Calculated properties

- double perovskite LiLa2SbO6: HSE06 hybrid DFT theoretical least direct gap 6.29 eV, theoretical band gap with spin-orbit coupling 6.01 eV
- WTeS (Pnnm, no. 58): HSE06 hybrid DFT theoretical least direct gap 1.42 eV, theoretical band gap with spin-orbit coupling 1.02 eV
- TlCd2O2(BO3) (C2/m, no. 12): HSE06 hybrid DFT theoretical least direct gap 1.51 eV, theoretical band gap with spin-orbit coupling 1.51 eV
- RbTaN2 (Pna21): HSE06 hybrid DFT theoretical least direct gap 3.41 eV; vs experimental value: RbTaN2 (Pbca): band gap = 2.5 eV (powder, diffuse reflectance)
- Y2AuGaO5 (P31m): HSE06 hybrid DFT theoretical least direct gap 3.38 eV, theoretical band gap with spin-orbit coupling 3.18 eV
- TlGaThSe4 (P4/nbm, no. 125): r2SCAN meta-GGA theoretical least direct gap 1.21 eV
- La4V3O12(PO4) (P1, no. 1): HSE06 hybrid DFT theoretical least direct gap 5.15 eV, theoretical band gap with spin-orbit coupling 5.06 eV
- Be2AlGeSiN5 (Cc): HSEsol theoretical least direct gap 6.11 eV, theoretical band gap with spin-orbit coupling 6.10 eV, density 4.01 g/cm³, energy above competing phases 25 meV/atom
- wurtzite CuCl (P63mc): HSE06 hybrid DFT theoretical least direct gap 2.49 eV; vs experimental value: CuCl (F-43m): band gap = 3.4 eV (4 K)
- chalcopyrite InAlAs2 (I-42d): HSE06 hybrid DFT theoretical least direct gap 1.58 eV, theoretical band gap with spin-orbit coupling 1.48 eV
- Pr2SeS2 (I-42d): HSE06 hybrid DFT (remark: 4f levels left out) theoretical least direct gap 2.58 eV, theoretical band gap with spin-orbit coupling 2.50 eV
- LiMgInF6 (P321, no. 150): HSE06 hybrid DFT theoretical least direct gap 7.67 eV
- Cs3SbO4 (Pmmn): HSE06 hybrid DFT theoretical least direct gap 4.53 eV
- SmTiO2N (P21): HSE06 hybrid DFT (remark: 4f levels left out) theoretical least direct gap 3.01 eV
- KCuCO3 (Ibca, no. 73): HSE06 hybrid DFT theoretical least direct gap 4.30 eV
- garnet Li3Y3Te2O12: HSE06 hybrid DFT theoretical least direct gap 5.44 eV
- B20 RuGe (P2_13, no. 198): HSE06 hybrid DFT theoretical least direct gap 0.70 eV; vs experimental value: band gap = 0.15 eV (B20 cubic, ceramic, electrical resistivity)
- Zn2SnSiAs4 (I-4): r2SCANh theoretical least direct gap 1.51 eV, theoretical band gap with spin-orbit coupling 1.40 eV, density 5.16 g/cm³, energy above competing phases 7 meV/atom
- Cs4Bi2O5 (C2/m, no. 12): HSE06 hybrid DFT theoretical least direct gap 3.71 eV
- SiC (P6_3mc, no. 186): HSE06 hybrid DFT theoretical least direct gap 4.60 eV, density 3.24 g/cm³; vs experimental value: SiC (4H, P63mc): density = 3.2 g/cm³; SiC (cubic, F-43m): smallest direct gap = 6.0 eV (300 K)
- Zr2O(AsO4)2 (Cmce, no. 64): r2SCAN0 theoretical least direct gap 7.58 eV, density 4.30 g/cm³, energy above competing phases 9 meV/atom
- LaYB2O6 (P-1, no. 2): HSE06 hybrid DFT theoretical least direct gap 6.85 eV
- LaSiTe3 (R-3, no. 148): HSE06 hybrid DFT theoretical least direct gap 1.73 eV, theoretical band gap with spin-orbit coupling 1.51 eV
- Mg7Zn5O12 (P4/mmm, no. 123): r2SCAN meta-GGA theoretical least direct gap 3.87 eV
- CdIn2SiP4 (I-4): HSE06 hybrid DFT theoretical least direct gap 1.70 eV, theoretical band gap with spin-orbit coupling 1.67 eV, density 4.39 g/cm³, energy above competing phases 25 meV/atom
- MgGaAlSi10O24 (P1, no. 1): DFT (PBEsol) theoretical least direct gap 4.76 eV, theoretical band gap with spin-orbit coupling 4.76 eV
- NaLiTe (Pnma, no. 62): r2SCAN+rVV10 theoretical least direct gap 3.11 eV
- CdZnSeS (Pca2_1, no. 29): HSE06 hybrid DFT theoretical least direct gap 2.29 eV, theoretical band gap with spin-orbit coupling 2.21 eV; vs experimental value: Cd0.5Zn0.5S0.5Se0.5 (wurtzite, P63mc): band gap = 2.43 eV (film, 300 K, optical transmission)
- HfTiO4 (I41/amd): HSE06 hybrid DFT theoretical least direct gap 5.30 eV, theoretical band gap with spin-orbit coupling 5.30 eV; vs experimental value: HfTiO4 (orthorhombic, Pbcn): optical gap = 3.42 eV (nanostructure, nanocrystalline sputtered film, allowed indirect transition, optical transmission)
- BeO (P63mc): HSE06 hybrid DFT theoretical least direct gap 9.50 eV; vs experimental value: BeO (wurtzite, P63mc): band gap = 10.6 eV
- Ba2LaTaO6 (P2_1/c, no. 14): HSE06 hybrid DFT theoretical least direct gap 5.21 eV, theoretical band gap with spin-orbit coupling 5.10 eV, density 7.12 g/cm³, energy above competing phases -14 meV/atom
- Na3Ba2AgTe4 (P-3m1, no. 164): HSE06 hybrid DFT theoretical least direct gap 2.61 eV, theoretical band gap with spin-orbit coupling 2.34 eV